First-principles data

## Rb2PtAs2S6 [P-3, trigonal]
HSE results
theoretical minimum direct energy gap: 2.16 eV
theoretical E_gap with SO coupling: 1.67 eV
theoretical min. direct gap (incl. SOC): 2.20 eV

## YAgW2O8 [P-1, triclinic]
HSE results
theoretical minimum direct energy gap: 3.36 eV
theoretical E_gap with SO coupling: 2.97 eV
theoretical min. direct gap (incl. SOC): 3.32 eV

## C8H14Cl2N10 [P-1, triclinic]
HSE results
theoretical minimum direct energy gap: 3.05 eV
theoretical E_gap with SO coupling: 2.88 eV

## C19H16O [Cc, monoclinic]
HSE results
theoretical minimum direct energy gap: 3.08 eV
theoretical E_gap with SO coupling: 3.08 eV

## gallium monosulfide [R3m, rhombohedral]
HSE results
theoretical minimum direct energy gap: 2.73 eV
theoretical E_gap with SO coupling: 2.33 eV
measured: GaS (3-layer polytype, R3m): band gap = 2.53 eV (nanostructure, optical); GaS (phase not stated): smallest direct gap = 3.05 eV (single crystal, 77 K)

## Rb3Ca2USe6 [C2/m, monoclinic]
HSE results
theoretical minimum direct energy gap: 2.45 eV

## In4AsP3 [P-43m, cubic]
HSE results
theoretical minimum direct energy gap: 1.15 eV
theoretical E_gap with SO coupling: 1.10 eV

## Ca3BN3 [P6_3/m, hexagonal]
HSE results
theoretical minimum direct energy gap: 2.30 eV
theoretical E_gap with SO coupling: 2.30 eV

## CaMgCu2P2 [P-3m1, trigonal]
HSE results
theoretical minimum direct energy gap: 1.51 eV
theoretical E_gap with SO coupling: 0.16 eV
theoretical min. direct gap (incl. SOC): 1.50 eV

## C14H15N3S [P-1, triclinic]
HSE results
theoretical minimum direct energy gap: 3.62 eV
theoretical E_gap with SO coupling: 3.55 eV

## BaSn2S3 [P2_1/m, monoclinic]
HSE results
theoretical minimum direct energy gap: 1.85 eV
theoretical E_gap with SO coupling: 1.83 eV
theoretical min. direct gap (incl. SOC): 1.83 eV

## Cs2PbTeSe [P2_1/m, monoclinic]
HSE results
theoretical minimum direct energy gap: 1.87 eV
theoretical E_gap with SO coupling: 1.38 eV
theoretical min. direct gap (incl. SOC): 1.62 eV

## PbSnI4 [C2/m]
HSE results
theoretical minimum direct energy gap: 2.55 eV
theoretical E_gap with SO coupling: 1.99 eV
theoretical min. direct gap (incl. SOC): 1.99 eV

## vanadium(IV) carbonate [P2_1/c, monoclinic]
HSE results
theoretical minimum direct energy gap: 2.71 eV

## ZnCrSiO5 [P-1, triclinic]
HSE results
theoretical minimum direct energy gap: 1.80 eV

## C10H8N14O10 [P-1, triclinic]
HSE results
theoretical minimum direct energy gap: 3.38 eV
theoretical E_gap with SO coupling: 3.37 eV

## C4H4CuO6 [P2_12_12, orthorhombic]
HSE results
theoretical minimum direct energy gap: 4.06 eV

## CsCmS4 [P4/nbm, tetragonal]
HSE results
theoretical minimum direct energy gap: 2.42 eV
theoretical E_gap with SO coupling: 2.06 eV

## Sr2MnHfS5 [Cmc2_1, orthorhombic]
HSE results
theoretical minimum direct energy gap: 2.03 eV
theoretical E_gap with SO coupling: 1.94 eV

## Ca2Te2O7 [Cm]
r²SCAN results
theoretical minimum direct energy gap: 3.66 eV
theoretical E_gap with SO coupling: 3.41 eV

## europium thioaluminate [Cccm, orthorhombic]
HSE results
theoretical minimum direct energy gap: 3.22 eV

## Rb2MnSnBr6 [Fm-3m, cubic]
HSE results
theoretical minimum direct energy gap: 2.79 eV
theoretical E_gap with SO coupling: 2.66 eV

## C10H8N8 [P-1]
r²SCAN+rVV10 results
theoretical minimum direct energy gap: 2.82 eV

## C20H36N2O4 [P-1, triclinic]
HSE results
theoretical minimum direct energy gap: 4.79 eV
theoretical E_gap with SO coupling: 4.79 eV

## SrCaAg2Bi2 [P3m1]
HSE results
theoretical minimum direct energy gap: 0.13 eV
theoretical E_gap with SO coupling: 0.00 eV

## barium perrhenate [P-3m1, trigonal]
HSE results
theoretical minimum direct energy gap: 5.48 eV
theoretical E_gap with SO coupling: 5.45 eV
theoretical min. direct gap (incl. SOC): 5.46 eV

## thortveitite-type dicalcium diarsenate [C2/m, monoclinic]
GW (G₀W₀@r²SCAN) results
theoretical minimum direct energy gap: 6.98 eV
QP renormalization factor Z_VBM: 0.79
Z(CBM): 0.84
theoretical E_gap with SO coupling: 6.98 eV
theoretical min. direct gap (incl. SOC): 6.98 eV

## Tl2InGaBr4 [P2/m]
HSE results
theoretical minimum direct energy gap: 1.85 eV
theoretical E_gap with SO coupling: 1.73 eV
theoretical min. direct gap (incl. SOC): 1.73 eV

## Li2GaBO4 [I-4, tetragonal]
HSE results
theoretical minimum direct energy gap: 6.75 eV
theoretical E_gap with SO coupling: 6.58 eV

## NiSi3P4 [I-42m]
HSE results
theoretical minimum direct energy gap: 0.99 eV
theoretical E_gap with SO coupling: 0.90 eV

## CsAcHgTe3 [Cmcm, orthorhombic]
r²SCAN+rVV10 results
theoretical minimum direct energy gap: 1.39 eV
theoretical E_gap with SO coupling: 1.16 eV

## Lu2MnO2Se2 [P-4m2, tetragonal]
HSE results
theoretical minimum direct energy gap: 3.19 eV